First-principles data

compound	space group	system	experimental value	method	remark	result
VCrNaO₅	Pmn2₁, no. 31	-	-	PBE+U	-	maximum local spin moment 1.190 Bohr magnetons
ordered Ge₀.₅Si₀.₅O₂	P2₁, no. 4	-	-	GGA-PBE	-	me* 0.59 m₀
Cs₂SiBrI₅	I4mm, no. 107	-	-	r²SCAN	-	atomic volume 42.1 Å³ per atom
WSTe	P6₃mc, no. 186	-	-	HSE06@PBE	-	theoretical energy band gap 0.87 eV
ordered CoGe₀.₁₂₅Si₀.₈₇₅	Pm, no. 6	-	-	GGA-PBE	-	mean distance d_avg of the 10 nearest atoms from the Co site 2.513 angstrom
Sb₂Te₃ (antimony telluride)	-	2D form, under an in-plane biaxial strain of -2%	-	r²SCAN	-	EA 3.87 eV
Mn₂LaNaO₆	P4/mmm, no. 123	collinear AFM, moments changing sign from one (001) plane to the next	-	GGA-PBEsol	-	atomic volume 10.6 Å³ per atom
InAl₅Te₃Se₃	-	2D form	-	DFT-LDA	-	me* 0.33 m₀
TlP (thallium phosphide)	Pm3̄m, no. 221	-	-	r²SCAN	-	heat of formation 0.62 eV atom⁻¹
CoFe₇	P2/m, no. 10	biaxially strained by +1.6% in the (100) plane	-	GGA-PBEsol	-	magnetic moment 2.39 μB per atom
In10P8SbAs	Pm	-	-	GGA-PBE	-	atomic volume 27.7 Å³ per atom
wurtzite cadmium telluride	-	-	CdTe (zincblende, F-43m): hole mass = 0.66 m_e (77 K)	GGA-PBE	-	harmonic mean of the directional hole effective masses 0.189 m₀
ordered Mg₀.₅Cd₀.₅Te	I4̄2d, no. 122	-	-	GGA-PBEsol	-	theoretical energy band gap 1.50 eV
WSSe	-	sheet, +1% biaxial strain in its plane	-	GFN1-xTB (tight binding)	doubtful	harmonic mean of the directional hole effective masses 1.239 m₀
TiSiC₂	R3m, no. 160	uniaxially strained by -1.6% along [0001]	-	PET-OMAD-S (machine-learned potential)	-	atomic volume 11.6 Å³ per atom
19H-SiC	P3m1	+2.25% biaxial strain in the (11-20) plane, other dimensions held	unstrained SiC (6H, P63mc): electron mass = 0.61 m_e	r²SCAN	-	me* 0.41 m₀
GaInAsSb	R3m, no. 160	biaxially strained by +3.6% in the (0001) plane	-	GGA-PBE	without LO-TO splitting	top zone-centre optical mode 197 cm^-1
ZnMgSi₂N₄	P2₁, no. 4	uniaxially strained by +0.8% along [100]	-	GGA-PBEsol	-	longest Mg bond length in the first coordination shell 2.113 angstrom; mean ε_trans -0.200 %
Mo3ReS4Se4	P3m1	-1.5% biaxial strain in the (0001) plane	-	PBE+D3(BJ)	-	unit-cell parameter a 3.181 angstrom; cell parameter along the c axis 24.70 angstrom; calculated density 7.046 g/cm^3; average nearest-neighbor distance 2.444 angstrom; shortest Se–X distance (X in the first shell) 2.509 angstrom; longest Se bond length in the first coordination shell 2.517 angstrom
HfZr3O8	P-4m2	-2.4% biaxial strain in the (001) plane	-	HSE	-	theoretical energy band gap 5.97 eV
Co₄MoTi	P6̄m2, no. 187	+2.4% [0001]/[11̄00] shear strain	-	SevenNet-l3i5 (machine-learned potential)	-	strain energy Es 0.950 meV per atom; τ 1.045 GPa
ordered In₀.₅Ga₀.₅Sb	Pmc2₁, no. 26	-	-	WC	doubtful: it includes the strain energy of another functional's geometry	heat of formation -0.06 eV atom⁻¹
CdLiC₁₂	P6/mmm, no. 191	-	-	GGA-PBE	-	calculated density 2.232 g/cm^3; average nearest-neighbor distance 1.704 angstrom; unit-cell parameter a 4.296 angstrom
chalcopyrite magnesium silicon phosphide	I4̄2d, no. 122	-	band gap = 2.34 eV (chalcopyrite, UV-vis-NIR transmittance)	GGA-PBE	-	theoretical direct band gap 1.272 eV